* Y2MnSnO6 (R3), Pb substituting for Y (site 2 of 2), 1 in 8: DD-RSH-CAM computed largest energy gap near the Fermi level 3.482 eV, computed energy of the lowest unoccupied state relative to the highest occupied state 0.727 eV, total spin magnetic moment of the cell 21 μ_B, maximum local spin moment 4.481 μ_B
* baddeleyite-type titanium dioxide, Cu on the Ti site (Cu_Ti), 1 out of 8: hybrid DFT (HSE06) computed largest energy gap near the Fermi level 2.067 eV, computed energy of the lowest unoccupied state relative to the highest occupied state 1.040 eV, total spin magnetic moment of the cell 1 μ_B, maximum local spin moment 0.568 μ_B; vs experimental value: undoped TiO2 (anatase, I41/amd): band gap 3.2 eV